Simulation summary

Measurements on CdTe (F-43m) find a volume of 34.01 Å³/atom (diffraction). Calculations on cadmium telluride (CdTe) with Stillinger-Weber (force field) yield a cell volume per atom of 34.0 Å³ per atom. Calculations on trigonal Au₂In₂Sb [P3̄m1, no. 164] (-4.5% [112̄0] uniaxial strain) with PET-OMAD-S (machine-learned potential) yield a cell volume per atom of 23.2 Å³ per atom. Calculations on trigonal Sn₂Ge₉Si [P3m1, no. 156] with N12 yield a cell volume per atom of 24.5 Å³ per atom. As measured, unstrained TiS (P63/mmc) has a volume of 15.18 Å³/atom (diffraction). With vdW-DF2, we obtain for NiAs-type titanium(II) sulfide (-1.2% [11̄00] uniaxial strain) a cell volume per atom of 16.2 Å³ per atom. With PET-MAD-S 1.6 (machine-learned potential), we obtain for ZnPb4SSe4 [Imm2] a cell volume per atom of 26.8 Å³ per atom. With SCAN+rVV10, we obtain for cubic La₄N₃ [Pm3̄m, no. 221] a cell volume per atom of 20.6 Å³ per atom. With r2SCAN, we obtain for rhombohedral Ga₃AlBN₅ [R3m, no. 160] a cell volume per atom of 10.1 Å³ per atom. Calculations on trigonal Ti₄ZrS₅Se₅ [P3m1, no. 156] with r²SCAN+D3(BJ) yield a cell volume per atom of 21.2 Å³ per atom. With r2SCAN, we obtain for Sr3CaSe8 [P2] a cell volume per atom of 28.5 Å³ per atom. Calculations on orthorhombic Cs₂Pb₂I₃Cl₂Br [Amm2, no. 38] with BEEF-vdW yield a cell volume per atom of 45.5 Å³ per atom. Calculations on Zn4Te3Se [Cm] with r2SCAN (remark: doubtful: this method may have relaxed the cell to another structure than the given one) yield a cell volume per atom of 30.6 Å³ per atom. With MACE-MPA-0 (machine-learned potential), we obtain for tetragonal TaNi₆Cd [P4/mmm, no. 123] a cell volume per atom of 12.7 Å³ per atom. With PBEsol+U, we obtain for HgZn2SeTe2 [P3m1] a cell volume per atom of 27.9 Å³ per atom. With PBEsol, we obtain for BaPdZn2Sn [Imm2] (at 2 GPa) a cell volume per atom of 21.9 Å³ per atom. With r2SCAN, we obtain for tetragonal Ga₂AlP₃ [I4̄m2, no. 119] ((001) biaxial strain, ε = +1.5%) a cell volume per atom of 20.6 Å³ per atom. With PBEsol, we obtain for trigonal TaCrSiC₃ [P3m1, no. 156] a cell volume per atom of 11.6 Å³ per atom.